Computed values

When InW3 [Fm-3m] is calculated with PET-MAD-S 1.6 (machine-learned potential) (remark: without LO-TO splitting), the highest zone-center phonon is 195 cm⁻¹. Measurements on unstrained SiC (3C (zinc blende), F-43m) find a highest zone-centre phonon of 797.5 cm⁻¹ (292 K, FTIR reflectance). We ran MACE-MPA-0 (machine-learned potential) on zinc-blende silicon carbide (+2.4% uniaxial deformation along [001]) (remark: without LO-TO splitting) and found that its highest zone-center phonon is 736 cm⁻¹. When SnMo₃S₅Se₃ [P3m1] is calculated with PET-OMAD-S+D3(BJ) (machine-learned potential) (remark: without LO-TO splitting), the highest zone-center phonon is 433 cm⁻¹. When MgBi [P-6m2] (+1% biaxial strain in the (0001) plane) is calculated with r²SCAN (remark: doubtful: it relaxed to a cell whose proportions differ from the given one's by over 8%; without LO-TO splitting), the highest zone-center phonon is 189 cm⁻¹. When NiReAs [F-43m] is calculated with PBEsol (remark: doubtful: differences from other cells or methods may come from unequal k-meshes, smearings or other settings; without LO-TO splitting), the highest zone-center phonon is 221 cm⁻¹. In the lab, LiC (Immm) shows a highest zone-centre phonon of 1872 cm⁻¹ (powder, Raman at room temperature). When LiC [Immm] is calculated with PBE+D3 (remark: without LO-TO splitting), the highest zone-center phonon is 1888 cm⁻¹. Experimentally, CuGaO2 (rhombohedral delafossite, R-3m) has a highest zone-centre phonon of 729 cm⁻¹ (Raman spectroscopy). When 2H-copper gallium oxide is calculated with PBEsol (remark: without LO-TO splitting), the highest zone-center phonon is 749 cm⁻¹. As measured, BN (hexagonal, P63/mmc) has a highest zone-centre phonon of 1370 cm⁻¹ (Lorentz oscillator parameters from literature infrared data). We ran PET-OMAD-S+D3(BJ) (machine-learned potential) on w-BN [P63mc] (remark: without LO-TO splitting) and found that its highest zone-center phonon is 1139 cm⁻¹. When HfBaNCl [R3m] is calculated with PET-MAD-S 1.6 (machine-learned potential) (remark: without LO-TO splitting), the highest zone-center phonon is 488 cm⁻¹. When HfCaO₂S [P4/mmm] is calculated with PBE (remark: without LO-TO splitting), the highest zone-center phonon is 529 cm⁻¹. In the lab, ZrO2 (monoclinic, P21/c) shows a highest zone-centre phonon of 757 cm⁻¹ (highest Raman-active mode, Raman spectroscopy). We ran PBEsol on cubic zirconium oxide (remark: without LO-TO splitting) and found that its highest zone-center phonon is 571 cm⁻¹. When Cu₅MgO₆ [Cm] is calculated with MACE-MPA-0 (machine-learned potential) (remark: without LO-TO splitting), the highest zone-center phonon is 526 cm⁻¹. We ran PBEsol on ilmenite-type zinc metastannate [R-3] ((0001) biaxial strain, ε = +1%) (remark: without LO-TO splitting) and found that its highest zone-center phonon is 594 cm⁻¹. We ran SevenNet-0 (machine-learned potential) on HfTiPb₂O₆ [P4/mmm] (remark: without LO-TO splitting) and found that its highest zone-center phonon is 774 cm⁻¹. Measurements on unstrained CuI (F-43m) find a highest zone-centre phonon of 133 cm⁻¹ (single crystal, 80 K, Raman). When tetragonal cuprous iodide (uniaxial ε_[110] = +2%, ε⊥ = 0) is calculated with PBE+D3(BJ) (remark: without LO-TO splitting), the highest zone-center phonon is 155 cm⁻¹. When WMoS₂Te₂ [P-6m2] is calculated with optB88-vdW (remark: without LO-TO splitting), the highest zone-center phonon is 394 cm⁻¹. In the lab, unstrained BAs (zinc blende, F-43m) shows a highest zone-centre phonon of 698 cm⁻¹ (single crystal, 294 K, Raman spectroscopy). We ran rev-vdW-DF2 on boron arsenide [P6₃/mmc] ((0001) biaxial strain, ε = +1%) (remark: without LO-TO splitting) and found that its highest zone-center phonon is 781 cm⁻¹. We ran PBEsol on GaIn [Pm-3m] (remark: without LO-TO splitting) and found that its highest zone-center phonon is 106 cm⁻¹. When Ta₄GeC₃ [P-43m] is calculated with r²SCAN (remark: without LO-TO splitting), the highest zone-center phonon is 671 cm⁻¹. We ran SevenNet-0 (machine-learned potential) on Nb₂TaC₃ [P-3m1] (remark: without LO-TO splitting) and found that its highest zone-center phonon is 593 cm⁻¹. When rock-salt LaAs [Fm-3m] is calculated with PBE (remark: without LO-TO splitting), the highest zone-center phonon is 122 cm⁻¹. We ran LDA on ZnCdSeTe [R3m] ((10-10) biaxial strain, ε = -2.4%) (remark: without LO-TO splitting) and found that its highest zone-center phonon is 201 cm⁻¹. When ZnHgSSe [P3m1] ((0001) biaxial strain, ε = +1.6%) is calculated with PBEsol (remark: without LO-TO splitting), the highest zone-center phonon is 304 cm⁻¹. We ran LDA on Al₅PAs₂Sb₂ [R3m] (remark: without LO-TO splitting) and found that its highest zone-center phonon is 430 cm⁻¹.